Computed values

Measurements on Ca2Ta2O7 (Fd-3m) find a volume of 12.67 Å³/atom (diffraction). Calculations on Ca₂Ta₂O₇ (C2) with DFT-HSE06 yield a V/N of 12.9 Å3/atom.

As measured, Bi12SiO20 (I23) has a shear modulus of 33 GPa, a Young's modulus of 84 GPa, a Poisson's ratio of 0.28, a C11 of 129.8 GPa and a C12 of 30.2 GPa. With DFT-PBEsol, we obtain for sillenite-type Bi₁₂SiO₂₀ an orientation-averaged shear modulus G of 33.4 GPa, an E_iso of 85.1 GPa, an aggregate Poisson's ratio of 0.274, an elastic stiffness c11 of 127 GPa, an elastic stiffness c12 of 30.5 GPa and an elastic stiffness c13 of 30.5 GPa.

With BLYP, we obtain for LaIn₃ (Pm-3m) a V/N of 29.9 Å3/atom.

Calculations on β-Ti₃Au (Pm-3n) with r2SCAN+D3 yield a ΔE_f of -0.40 eV per atom.

In experiments on CoCO3 (R-3c), the bulk modulus is 125 GPa. Calculations on CoCO3 (R-3c) with DFT-PBE yield a compression modulus of 116 GPa.

With r2SCAN+rVV10, we obtain for WAl₄ (Cm) a V/N of 15.8 Å3/atom.

As measured, CsPbI2Br (P21/m) has a volume of 48.16 Å³/atom (295 K, diffraction). Calculations on CsPbI₂Br (Pnma) with DFT-r2SCAN yield a V/N of 46.0 Å3/atom.

Measurements on TiAu (P4/nmm) find a = 3.33 Å (TiCu type (B11), room-temperature phase). With OFR2, we obtain for B11 TiAu (P4/nmm) an a of 3.310 Å and a c of 6.038 Å.

Experiment gives FeSb2S4 (Pnma) a = 11.401, b = 3.758, c = 14.148 Å (diffraction, on the paper's own axes). Calculations on berthierite (FeSb₂S₄) with LAK yield an a of 12.059 Å, a b-axis length of 3.775 Å and a c of 15.014 Å.

Calculations on Bi₄O₃(BO₃)₂ (P2₁/c) with PBE0 yield a ΔE_f of -1.63 eV per atom.

Experimentally, ZrPd3 (P63/mmc) has a volume of 15.74 Å³/atom (diffraction). Calculations on D024 ZrPd₃ with vdW-DF3-opt2 yield a V/N of 15.9 Å3/atom.

With DFT-HSE06, we obtain for CdCl2-type NiCl2 (R-3m) (remark: in its own antiferromagnetic order) a net spin moment of 0.00 μB/atom.